According to PBE+U, BaSr₃Mn₄O₁₂ (space group P-6m2) has a net magnetic moment μ of 0.00 μ_B/atom.

According to PBE, NbFe₆Ge₆ (space group P6/mmm) (ferromagnetic configuration) has a mean atomic volume of 13.6 Å^3/atom. When NbFe6Ge6 (P6/mmm) is measured, the volume is 13.40 Å³/atom (diffraction).

According to EAM (force field), WMo (space group Cmme) (+1.5% biaxial strain in the (001) plane) has a mean atomic volume of 16.1 Å^3/atom.

According to PBEsol, ZrTaC2 (space group R-3m) has a density of states within about 0.4 eV of the Fermi energy of 0.274 states/eV per atom and a relative energy E_rel (reference: P-3m1 ordering) of -45.50 meV per atom.

According to MS2, Fe5Co3Pt2 (space group P4/mmm) (-3% biaxial strain in the (001) plane) has a net magnetic moment μ of 2.00 μ_B/atom.

According to PBE, TiO₂(B) (space group C2/m) has a mean atomic volume of 12.2 Å^3/atom. In experiments on TiO2 (P42/mnm), the volume is 10.39 Å³/atom (300 K, diffraction).

At the PBEsol level, Na₄H₃F (space group Pm-3m) (+0.5% axial strain in the [110] direction) shows a strain-induced change in total energy of 0.041 meV per atom and a uniaxial stress (tension positive) of 0.261 GPa.

At the mBJ level, Sr2SnTiO6 (space group I4/m) shows a calculated Eg^dir of 3.942 eV.